First-principles data

When V$_5$B$_2$Si T2 phase (uniaxial [110] strain of +1%) is calculated with PET-OMAD-S (machine-learned potential), the volume is 11.0 Å³ per atom. Experimentally, unstrained V5B2Si (I4/mcm) has a volume of 11.38 Å³/atom (diffraction). We ran DFT-PBE on AgCu3Pd2Sn2 (space group R3m) and found that its density of states within about 0.2 eV of the Fermi level is 0.328 states/eV per atom. When orthorhombic Pd$_5$PtFeMn (space group Pmmm) is calculated with MACE-MPA-0 (machine-learned potential), the shear modulus (Hill average) is 71.80 GPa, the Young's modulus (Hill average) is 188.6 GPa, the Poisson's ratio (Hill average) is 0.314, the longitudinal speed of sound in a polycrystal is 4.785 km/s, the transverse speed of sound in a polycrystal is 2.494 km/s and the elastic Debye temperature is 336.4 K. When Sn2SiGeO8 (space group Pmmm) (+0.5% biaxial strain in the (001) plane) is calculated with PBE+D3(BJ), the calculated smallest direct gap is 1.032 eV. When WMoN2 (space group Cm) is calculated with DFT-PBE, the density of states within about 0.4 eV of the Fermi level is 0.397 states/eV per atom. When tetragonal Fe$_2$CdO$_4$ (space group I4$_1$/amd) is calculated with hybrid DFT (HSE06), the largest spin moment on one atom is 4.207 μB. We ran DFT-PBE on orthorhombic ordered Ge$_{0.5}$Si$_2$Sn$_{0.5}$C$_2$ (space group Imm2) and found that its longest distance from C to its first shell of neighbours is 1.961 Å. When hexagonal Ni$_6$Fe$_3$BaP$_5$ (space group P6$_3$/mmc) is calculated with DFT-PBE, the net magnetic moment is 0.02 μB per atom. We ran r2SCAN0 on trigonal ordered Ge$_{0.875}$Si$_{0.125}$ (space group P3m1) and found that its calculated smallest direct gap is 1.590 eV. When cubic SnCoCuAg (space group F-43m) is calculated with DFT-PBEsol, the net magnetic moment is 0.12 μB per atom. We ran DFT-PBE on orthorhombic LiNa$_5$S$_6$ (space group Amm2) (biaxial ε$_∥$ = +1.6%, (010) plane) and found that its hole mass (harmonic mean over directions) is 0.977 m_e. When tetragonal YSc$_4$N$_5$ (space group I4/mmm) is calculated with DFT-PBE (remark: doubtful), the lowest optical phonon at the zone centre (negative if imaginary) is 93.95 cm⁻¹. When fluorite CdF2 (space group Fm-3m) is calculated with BLYP, the volume is 14.3 Å³ per atom. Experiment gives it a volume of 13.03 Å³/atom (diffraction). We ran r2SCAN+rVV10 on tetragonal Sc$_2$ZnGeO$_6$ (space group I4/m) and found that its hole mass (harmonic mean over directions) is 0.968 m_e. When rhombohedral PbGeSeTe (space group R3m) is calculated with DFT-PBE (remark: doubtful: it includes the strain energy of another functional's geometry), the formation energy is -0.29 eV per atom. When ErSi2 (space group P6/mmm) is calculated with DFT-PBEsol, the net magnetic moment is 0.77 μB per atom. We ran DFT-PBE on hexagonal ReMoS$_4$ (space group P-6m2) (remark: doubtful: it includes the strain energy of another functional's geometry) and found that its formation energy is -0.58 eV per atom. We ran SCAN on monoclinic Al$_4$NbMo (space group P2) and found that its density of states within about 0.4 eV of the Fermi level is 0.724 states/eV per atom. We ran DFT (LDA) on cubic CuAl (space group Pm-3m) (at the lattice parameters of TiCu) and found that its density of states within about 0.2 eV of the Fermi level is 0.367 states/eV per atom and its mean Fermi velocity is 9.453 10⁵ m/s. We ran DFT-PBE on cubic TiSnBa$_2$O$_6$ (space group Fm-3m) and found that its density is 6.508 g/cm³, its mean distance to the nearest neighbour is 2.184 Å, its lattice constant a is 8.185 Å and its shortest distance from Sn to another atom is 2.099 Å. When tetragonal Pt$_3$Co$_3$Fe$_2$ (space group P4mm) is calculated with DFT-PBE (remark: doubtful: it includes the strain energy of another functional's geometry), the formation energy is -0.09 eV per atom. When tetragonal ordered CaZr$_{0.5}$Ti$_{0.5}$O$_3$ (space group P4/mmm) is calculated with DFT-PBEsol, the formation energy is -3.17 eV per atom. We ran r2SCAN+SOC on trigonal MoCrN$_2$ (space group P-3m1) ((0001)-plane biaxial strain: +3%, cell clamped out of plane) (remark: doubtful) and found that its density of states within about 0.2 eV of the Fermi level is 0.722 states/eV per atom and its mean Fermi velocity is 4.064 10⁵ m/s. We ran DFT-PBE on an ultrathin sheet of HgSiCSe (ε$_{biax}$ = +1.5% in plane) (remark: without LO-TO splitting) and found that its highest zone-center phonon frequency is 758 cm⁻¹. When Sr2HfSnO6 (space group C2/m) (-1% biaxial strain in the (001) plane) is calculated with DFT-PBE, the volume is 13.6 Å³ per atom. When AlBP2 (space group P3m1) (+2% biaxial strain in the (0001) plane, other dimensions held) is calculated with DFT-PBE, the mean electron effective mass is 0.42 electron masses. We ran DFT (r2SCAN) on hexagonal SnCu$_3$ (space group P6$_3$/mmc) (remark: doubtful) and found that its density of states within about 0.2 eV of the Fermi level is 0.281 states/eV per atom. We ran PET-OMat-S (machine-learned potential) on cubic NiSi$_2$ (space group Fm-3m) and found that its longitudinal speed of sound in a polycrystal is 6.375 km/s, its transverse speed of sound in a polycrystal is 2.871 km/s and its elastic Debye temperature is 406.5 K. We ran MACE-MPA-0 (machine-learned potential) on Zn3GeO4 (space group R3m) (remark: doubtful: it includes the strain energy of another functional's geometry) and found that its formation energy is -1.38 eV per atom. We ran DFT-PBE on tetragonal ordered PbZr$_{0.5}$Ti$_{0.5}$O$_3$ (space group P4/mmm) (P = 5 GPa) and found that its change in volume is -2.832 %. When ScGaN2 (space group I41/amd) is calculated with DFT-PBEsol, the volume is 10.4 Å³ per atom. When orthorhombic VTi$_3$Si$_4$ (space group Pmmm) (uniaxial [100] strain of +1.2%) is calculated with PW91, the density of states within about 0.2 eV of the Fermi level is 0.650 states/eV per atom.